Simulation summary

Task: estimate the HISS+SOC result for alpha-PtO2 [P-3m1, No. 164].
Answer: calculated E_g 3.94 eV
Experiment gives PtO2 (P-3m1) a band gap of 1.8 eV (nanostructure, quoted from Jin et al.).

Task: estimate the WC result for ordered Sn0.5Ge0.5O2 [Cmmm, No. 65].
Answer: calculated E_g 0.95 eV

Q: What does PBEsol give for WBC [P2/m] (1 + 1 superlattice)?
A: The calculated E_g is 0.00 eV.

Q: What does sX-LDA give for KAlSb [C2/m, No. 12]?
A: The calculated E_g is 0.58 eV.

Task: estimate the PBEsol result for NdMnGe [P4/nmm, No. 129] (remark: not the ground state).
Answer: calculated E_g 0.00 eV

Q: What does HSE06 give for B2 HfRh?
A: The calculated E_g is 0.00 eV.
As measured, HfRh (phase not stated) has a band gap of 0 eV (a metal, no gap).

Task: estimate the HSE06 result for hcp Al.
Answer: calculated E_g 0.00 eV
In the lab, Al (phase not stated) shows a band gap of 0 eV (a metal, no gap).

Task: estimate the TASK result for BaSrTi2O6 [Pmm2, No. 25] ((1,1) superlattice).
Answer: calculated E_g 2.86 eV
As measured, BaSrTi2O6 (alloy, Pm-3m) has a band gap of 3.46 eV (film, optical absorption edge).